Computed values

Tl2O (dithallium oxide) (R-3m, #166), two-dimensional crystal, 2 layers
functional: HSE
calculated Eg^dir: 1.271 eV

Ga2AlAs3 (Imm2), (010) surface, 18.1 Å film
functional: PBE0@PBE
calculated Eg^dir: 2.580 eV

MgTa2O6 (P42/mnm), (001) surface, 18.5 Å film
functional: HSE06@PBE
calculated Eg^dir: 4.714 eV
experimental value: bulk MgTa2O6 (P42/mnm): band gap 4.28 eV (absorption edge in optical transmission)

ZrSiO4 (zirconium(IV) silicate), slab cut parallel to the (001) plane, about 13 Å thick
functional: GGA-PBEsol
calculated Eg^dir: 4.215 eV